compound & space group & case & experiment & method & E$_{form}$ [eV atom⁻¹] \\
\hline
AgBeSiP$_{5}$ & I$\bar{4}$ & - & - & HSEsol & -0.09 \\
A15 Ti$_{3}$Ir & - & no spin & - & r2SCAN meta-GGA & -0.61 \\
CoFeCl$_{6}$ & R3 & - & - & r²SCAN+U & -0.87 \\
K$_{2}$CuMnF$_{6}$ & P4/m & - & - & r²SCAN+U & -2.72 \\
ThCl4 & I41/amd & - & formation enthalpy -1187.1 kJ/mol (298 K) & DFT (PBE) & -2.21 \\
Na2Ba2SnO5 & P4/mmm & - & - & r2SCAN meta-GGA & -2.13 \\
Na$_{7}$Ni$_{12}$Te$_{6}$O$_{36}$ & P2 & - & - & r²SCAN+U & -1.36 \\
AgIrF$_{7}$ & Imma & - & - & r2SCAN meta-GGA & -1.55 \\
Cs2BeSiO4 & Cm & - & - & r²SCAN+rVV10 & -2.63 \\
B2 YMg & Pm$\bar{3}$m & - & formation enthalpy -25.2 kJ/mol, or -0.1306 eV/atom (powder) & DFT (PBE) & -0.11 \\
UReB$_{3}$ & P6$_{3}$/mmc & - & - & DFT (PBE) & -0.56 \\
V$_{2}$Co$_{10}$PdPt$_{3}$ & Pmm2 & - & - & r2SCAN meta-GGA & -0.17 \\
YbSb2O4Cl & P4/mmm & - & - & r2SCAN meta-GGA & -2.08 \\
TlBa$_{2}$SbO$_{6}$ & Fm$\bar{3}$m & - & - & DFT (PBE) & -1.84 \\
Ti$_{4}$O$_{5}$ & I4/m & - & - & DFT (PBE) & -2.70 \\
YAuZn & Imm2 & - & - & r2SCAN meta-GGA & -0.73 \\
Mo$_{2}$ZnN & Cmcm & - & - & DFT (PBE) & -0.12 \\
LN-type zinc tin trioxide & - & - & - & r2SCAN meta-GGA & -1.74 \\
MnScO$_{3}$ & R3m & - & - & r²SCAN+U+rVV10 & -2.94 \\
K2SnSeS & Pnma & - & - & r²SCAN+rVV10 & -1.09 \\
TaWB$_{2}$ & Pmmn & - & - & DFT (PBE) & -0.59 \\
Gd4Mg2Cu3 & Cmmm & - & - & r2SCAN meta-GGA & -0.14 \\
CsScMgSb2 & I-4m2 & - & - & r2SCAN meta-GGA & -0.87 \\
TmPdSn & Pnma & - & - & DFT (PBE) & -0.89 \\
Zr$_{9}$Be$_{8}$Si$_{4}$Te$_{3}$ & P$\bar{6}$2m & - & - & r2SCAN meta-GGA & -0.75 \\
Mg$_{3}$Be$_{2}$Zr$_{2}$N$_{6}$ & R$\bar{3}$m & - & - & DFT (PBEsol) & -1.31 \\
Li$_{6}$Mg$_{2}$Mn$_{3}$O$_{8}$ & C2 & - & - & r2SCAN meta-GGA & -2.10 \\
TiVW$_{2}$C$_{4}$ & P$\bar{3}$m1 & - & - & r2SCAN meta-GGA & -0.42 \\
potassium chromate(V) (K$_{3}$CrO$_{4}$) & I$\bar{4}$2m & - & - & r²SCAN+U & -1.94 \\
Li$_{2}$Zn(CO$_{3}$)$_{2}$ & R$\bar{3}$ & - & - & r2SCAN meta-GGA & -1.80 \\
SbAs$_{2}$Te$_{3}$I$_{3}$ & C2/m & - & - & r²SCAN+rVV10 & -0.17 \\
Fe$_{2}$VS$_{4}$ & Pc & - & - & r²SCAN+rVV10 & -0.75 \\